{"formula": "WC-type VN", "xc": "HSEsol", "average volume per atom [Å^3/atom]": 8.1, "observed": "VN (Fm-3m): volume = 8.77 Å³/atom (diffraction)"}
{"formula": "In2Ga2AsP3", "sg": "P3m1", "xc": "rev-vdW-DF2", "average volume per atom [Å^3/atom]": 23.9}
{"formula": "CaScLi2Ga2", "sg": "P-3m1", "case": "+4.5% biaxial strain in the (0001) plane", "xc": "DFT-r2SCAN", "average volume per atom [Å^3/atom]": 22.2}
{"formula": "TlCaRhI6", "sg": "P312", "xc": "r2SCAN+D3(BJ)-ATM+SOC", "average volume per atom [Å^3/atom]": 39.7}
{"formula": "SrBi2O4", "sg": "C2/m", "case": "+2% uniaxial strain along [001]", "xc": "r2SCAN+rVV10", "average volume per atom [Å^3/atom]": 18.0}
{"formula": "VGe2", "sg": "I4/mmm", "xc": "DFT-r2SCAN", "average volume per atom [Å^3/atom]": 14.5}
{"formula": "Al2AsBi", "sg": "R3m", "xc": "DFT-r2SCAN", "average volume per atom [Å^3/atom]": 27.3}
{"formula": "Ga3AlPAs3", "sg": "Pmm2", "xc": "PBEsol+D3", "average volume per atom [Å^3/atom]": 22.1}
{"formula": "CoPd2Si6", "sg": "P-3m1", "xc": "SCAN", "average volume per atom [Å^3/atom]": 14.4}
{"formula": "Na2InGaTe4", "sg": "I-4", "case": "at 8 GPa", "xc": "DFT-PBEsol", "average volume per atom [Å^3/atom]": 26.2}
{"formula": "MoMn2Pt", "sg": "C2/m", "xc": "MACE-MPA-0 (machine-learned potential)", "average volume per atom [Å^3/atom]": 14.1}
{"formula": "ZnAl2Se4", "sg": "I-42m", "xc": "HISS", "average volume per atom [Å^3/atom]": 23.8, "observed": "ZnAl2Se4 (I-4): volume = 23.58 Å³/atom (diffraction)"}
{"formula": "Sc2InGaN4", "sg": "Amm2", "xc": "PET-OMat-S (machine-learned potential)", "average volume per atom [Å^3/atom]": 14.3}
{"formula": "SnSi7", "sg": "R3", "xc": "vdW-DF2", "average volume per atom [Å^3/atom]": 21.7}
{"formula": "Pb2GeSn", "sg": "P3m1", "xc": "PET-OMat-S (machine-learned potential)", "average volume per atom [Å^3/atom]": 36.7}
{"formula": "Ba3ZnO4", "sg": "Cmmm", "xc": "DFT (LDA)", "average volume per atom [Å^3/atom]": 18.3}